- NaCl-type sodium iodide: PET-MAD, harmonic, on a structure that the potential relaxed and DFT didn't ω_TO(Γ) 116 1/cm [measured: zone-centre TO phonon = 117 cm⁻¹ (infrared reflectivity oscillator fit)]
- ZnLa2BaO5 [I4/mcm]: HSE06 hybrid DFT theoretical band-gap energy 4.7 eV [measured: optical gap = 4.7 eV (roughly, from a Tauc plot for an indirect gap, at an unstated temperature, by diffuse reflectance, on a powder)]
- stannite copper cobalt tin sulphide, r²SCAN-relaxed geometry: HSE06 hybrid DFT theoretical smallest direct gap 1.57 eV
- CsCl-type RhHo: DFT (PBEsol) (remark: 4f moments left out) net magnetic moment μ 0.0 Bohr magnetons per atom
- half-Heusler BiPdLa: HSE06+D3 shear modulus (isotropic average) 43.4 GPa, Young's modulus (isotropic average) 112 GPa, Poisson's ratio (polycrystalline average) 0.291, single-crystal elastic constant C11 161 GPa, single-crystal elastic constant C12 53.6 GPa, single-crystal elastic constant C13 53.6 GPa [measured: Young's modulus = 83 GPa (half-Heusler, polycrystal, PEM)]
- CsCl-type thallous bromide [Pm-3m]: revPBE volume per atom 36 Å^3/atom [measured: volume = 31.52 Å³/atom (diffraction)]
- Zn2P2S6 [C2/m]: PBE+D3 formation energy -0.4 eV/atom
- orthorhombic beryllium silicon nitride [Pna2_1]: B3LYP a-axis lattice constant 4.987 Å, unit-cell parameter b 5.761 Å, unit-cell edge length c 4.689 Å [measured: a = 2.869, c = 4.668 Å (mean value; basic cell, superstructure ignored, on the paper's own axes)]
- Hf2InC MAX phase [P63/mmc]: r²SCAN+D3 longitudinal sound velocity 4.94 km/s, shear sound velocity 3.00 km/s, characteristic Debye temperature Θ 381 K [measured: Debye temperature = 330 K (211 MAX phase, calorimetric)]
- magnesium gallium sulfide (MgGa2S4) [C2/c], r²SCAN-relaxed geometry: HSE06 hybrid DFT (remark: on the structure from r²SCAN, of the electrons alone, at long wavelengths) refr. index 2.24, optical birefringence 0.0758
- HoRh2 [Fd-3m]: AM05 volume per atom 17 Å^3/atom [measured: volume = 17.06 Å³/atom (diffraction)]
- Pt2Er Laves phase: revPBE+D3 a-axis lattice constant 7.546 Å [measured: a = 7.575 Å (diffraction)]